Computed values

GeTaCSn in Pmm2, under 15 GPa / PBE / longest distance from Ta to its first shell of neighbours: 2.025 Å / change in volume: -12.80 %
WMo7N8 in P3m1, +1% biaxial strain in the (0001) plane / r2SCAN / volume: 10.2 Å³ per atom
β-Ge3N4 in P63/m / PBEsol (remark: without LO-TO splitting) / top optical phonon: 890 cm⁻¹ [expt.: Ge3N4 (Fd-3m): highest zone-centre phonon 856 cm⁻¹ (powder, Raman spectroscopy)]
Pb2HfNbO6 in P4/mmm, (001) in-plane biaxial strain of +1.5% / PET-MAD-S 1.6 (machine-learned potential) / volume: 14.0 Å³ per atom
In3PAsSb in Imm2 / PBE / elastic Debye temperature: 228.5 K
BaSrGa4Te8 in C2, +0.75% [001] uniaxial strain / HSE06@PBE / calculated smallest direct gap: 1.261 eV
Ga2AlP3 in P3m1, +1% biaxial strain in the (0001) plane / PBE / volume: 21.3 Å³ per atom
Mg3Zn4S2Se5 in R3m / PBE / mean electron mass: 0.15 electron masses
CuAl in Pm-3m, using the NiAl cell parameters / PBE (remark: without LO-TO splitting) / top optical phonon: 295 cm⁻¹
2H-WS2 in P63/mmc / rev-vdW-DF2 / calculated band gap: 0.96 eV [expt.: band gap 1.4 eV (layered van der Waals crystal, 300 K, ionic liquid-gated ambipolar transistor transfer curves)]
ordered In0.5Ga0.5Se in R3m / r2SCAN+D3(BJ) / calculated smallest direct gap: 0.876 eV
Cd2ZnTe3 in P3m1 / PBEsol / calculated band gap: 0.49 eV
SrCa2F6 in I4/mmm, (001) in-plane biaxial strain of -2% / LDA / volume: 13.1 Å³ per atom
ordered HgS0.5Se0.5 in R-3m / PBE / density: 9.224 g/cm³ / mean distance to the nearest neighbour: 2.828 Å / lattice constant a: 4.018 Å / lattice constant c: 19.78 Å / mean distance from the Hg site to its 6 nearest neighbours: 2.846 Å
PbHgS2 in R-3m / MACE-MPA-0 (machine-learned potential) / elastic constant C11: 59.54 GPa / elastic constant C12: 74.70 GPa / elastic constant C13: 48.78 GPa / elastic constant C33: 82.94 GPa / elastic constant C44: -13.40 GPa
Sr3NBi in Pm-3m / PBEsol+D3(BJ) / bulk modulus: 52 GPa
AsNbO4 in Pnna / SevenNet-0 (machine-learned potential) / volume: 14.3 Å³ per atom
SiO2 in P6222 / PBE / volume: 14.2 Å³ per atom [expt.: volume 13.23 Å³/atom (diffraction)]
HfSnC2O8 in I-4m2, under 1.5 GPa / PBE / calculated band gap: 3.29 eV
In3GaTeSe3 in P3m1, at 0.5 GPa / PET-OMat-S+D3(BJ) (machine-learned potential) (remark: without LO-TO splitting) / top optical phonon: 249 cm⁻¹
Sr2HfNbO6 in P4/mmm / PBEsol / density of states within about 0.2 eV of the Fermi level: 0.256 states/eV per atom
LuCl3, isolated sheet / PW91 / calculated smallest direct gap: 5.323 eV
SnI2, sheet, on the lattice of PbI2 / PBE / ionization potential: 6.11 eV
Cd3Zn3STe5 in Cm, (001) in-plane biaxial strain of -0.5% / PET-OMAD-S (machine-learned potential) / volume: 29.1 Å³ per atom